We ran PBE on the (111) L12 ScIr3 surface (Pm-3m) (slab thickness = 6.7 Å) (remark: doubtful: it includes the strain energy of another functional's geometry) and found that its surface energy is 2.25 J/m2. We ran HSE06@PBE on a two-dimensional structure of ordered AsSbSe0.5Te2.5 (remark: doubtful) and found that its electron affinity is 4.13 eV. When a thin (111)-oriented layer of Fe3Ni (thickness ≈ 8 Å, Mo substituted for the outermost Fe) is calculated with PBEsol, the mean distance to the nearest neighbour is 2.422 Å, the height between the outermost atoms is 6.344 Å and the distance from a replaced site to the nearest atom of the rest of the film is 2.487 Å. We ran PBE on HfTiNbN3 (Imm2) (remark: doubtful: it includes the strain energy of another functional's geometry) and found that its formation energy is -1.60 eV/atom. When a two-dimensional structure of ordered SiSe0.25S1.75 is calculated with PBE (remark: doubtful), the ionization potential is 6.42 eV. When VO2 (P42/mnm) is measured, the volume is 9.77 Å³/atom (diffraction). When rutile VO2 (P42/mnm) is calculated with MACE-MPA-0 (machine-learned potential), the volume is 10.3 Å³/atom. We ran PBE on a gallium substitutional on silicon (site 2 of 4) in ordered Ge0.3Si0.7 (Imm2) (x_Ga = 7.14%) and found that its lattice constant a is 3.947 Å, its lattice constant b is 19.72 Å, its lattice constant c is 5.567 Å, its mean distance from the doped site to its 4 nearest neighbours is 2.431 Å and its change in volume per atom is 1.083 %. When the (010) ordered Ta0.5Nb0.5P surface (Pc) (slab thickness = 4.7 Å) is calculated with HSEsol, the work function is 4.71 eV.